How well do first-principles methods describe monoclinic B2S3 (P21/c)?

Density: calculated: DFT-r2SCAN 1.84 g/cm³ | lab: 1.93 g/cm³ (monoclinic); 1.95 g/cm³ (monoclinic, directly measured density)
Volume: calculated: r2SCAN-L 20.83 Å³/atom; optB86b-vdW 19.48 Å³/atom; PET-OMat (a learned potential that was trained on PBE), at its own relaxed structure and not DFT's 27.56 Å³/atom; DFT-r2SCAN 21.29 Å³/atom; DFT-PBEsol 20.66 Å³/atom; rVV10 19.67 Å³/atom; PET-MAD (a learned potential that was trained on r2SCAN), at its own relaxed structure and not DFT's 21.35 Å³/atom; DFT-HSE06 24.96 Å³/atom; PBE0 24.96 Å³/atom; SCAN 20.77 Å³/atom; PBE+D3 19.42 Å³/atom; DFT (LDA) 18.34 Å³/atom; r2SCAN+rVV10 19.69 Å³/atom; r2SCANh 21.27 Å³/atom | lab: 20.04 Å³/atom (diffraction)
Formation energy: calculated: PBE0 -0.472 eV/atom; r2SCAN+rVV10 -0.479 eV/atom; LAK -0.524 eV/atom; PBE+D3 -0.403 eV/atom; rev-vdW-DF2 -0.429 eV/atom; DFT (LDA) -0.378 eV/atom; DFT-HSE06 -0.473 eV/atom; vdW-DF3-opt2 -0.423 eV/atom; DFT-r2SCAN -0.494 eV/atom; r2SCAN-L -0.497 eV/atom; vdW-DF-cx -0.413 eV/atom; r2SCAN+D4 -0.481 eV/atom; MACE-MPA-0 (a learned potential that was trained on PBE), at its own relaxed structure and not DFT's -0.433 eV/atom; DFT-PBEsol -0.388 eV/atom | lab: -252.3 kJ/mol, or -0.523 eV/atom (formation enthalpy, monoclinic, 298 K)